Computed values

compound & symmetry & case & method & calculated E_g [eV] & experiment \\
\hline
trigonal F2SSr2 & P-3m1, #164 & - & GW (G₀W₀@r²SCAN) & 5.70 & - \\
orthorhombic BCRe2Sc & Cmcm, #63 & - & r²SCAN & 0.00 & - \\
cubic Cl4Li3Na & Pm-3m, #221 & - & HSE06 & 7.30 & - \\
Cs3Sb2Br9 & P-3m1 & - & HSE06 & 2.38 & band gap = 2.36 eV (trigonal) \\
PbSi2O5 & Pmn21 & - & HSE06 & 5.29 & - \\
2H-tin disulfide & - & - & HSE06+D3 & 2.19 & band gap = 2.31 eV \\
tetragonal Li4S4Ti & I-4, #82 & non-spin-polarized & r²SCAN+rVV10 & 1.74 & - \\
monoclinic F6Na3Rh & P21/c, #14 & - & HSE06 & 4.68 & - \\
TlVO3 & Pbcm & - & r²SCAN+rVV10 & 2.99 & - \\
rhombohedral MgO3Po & R-3, #148 & - & HSE06 & 3.26 & - \\
monoclinic BaCl6Ge2 & C2/m, #12 & - & vdW-DF-cx & 2.62 & - \\
triclinic ClLuMoO4 & P-1, #2 & - & DD-r²SCANH with spin-orbit coupling & 5.30 & - \\
double perovskite strontium magnesium molybdate & I4/m, #87 & - & HSE06 & 3.56 & band gap = 2.7 eV (powder, diffuse reflectance) \\
CsNiCl3-type cesium cadmium bromide & - & - & HSE06 & 4.12 & optical gap = 4.1 eV (experimental value quoted from earlier work) \\
trigonal AlHKSb & P3m1, #156 & - & r²SCAN+rVV10 & 2.13 & - \\
rock-salt ScS & Fm-3m & - & r²SCAN & 0.00 & band gap = 0 eV (metallic, no gap) \\
orthorhombic NaO3RbTi & Cmcm, #63 & - & GW (G₀W₀@r²SCAN) & 6.26 & - \\
RbBiF4 & P4/mmm & - & r²SCAN & 4.04 & - \\
La2Ni8In2H & C2/m & no spin & r²SCAN & 0.00 & - \\
tetragonal Bi2ZnTiO6 (bismuth zinc titanate) & I4mm, #107 & - & HSE06 & 2.74 & - \\
cubic F2Hg3S2 & I213, #199 & - & r²SCAN+rVV10 & 2.41 & - \\
monoclinic BaBeS2 & C2/c, #15 & - & HSE06 & 3.52 & - \\
A-type europium(III) oxide & - & - & r²SCAN & 0.17 & Eu2O3 (cubic, Ia-3): band gap = 4.3 eV \\
La2ZnO4 & Cmce & - & HSE06 & 3.29 & - \\
monoclinic NbOCl2 (niobium oxide dichloride) & C2, #5 & - & HSE06 & 1.85 & - \\
rhombohedral BaHInSi & R-3m, #166 & - & HSE06 & 0.00 & - \\
trigonal BaGeO6Po & P312, #149 & - & HSE06 & 3.12 & - \\
monoclinic Se6Si3Te4Tl8 & C2, #5 & - & r²SCAN+rVV10 & 1.29 & - \\
triclinic Cl7Hg2Pd & P-1, #2 & - & HSE06 & 0.81 & - \\
Ca3Zr2Ta2N8 & C2 & - & HSE06 & 2.12 & - \\
tetragonal lithium metaborate & - & - & HSE06 & 9.21 & LiBO2 (P21/c): optical gap = 7.56 eV (vacuum-UV transmission cutoff) \\
SrPtAl2 & Cmcm & - & r²SCAN & 0.00 & - \\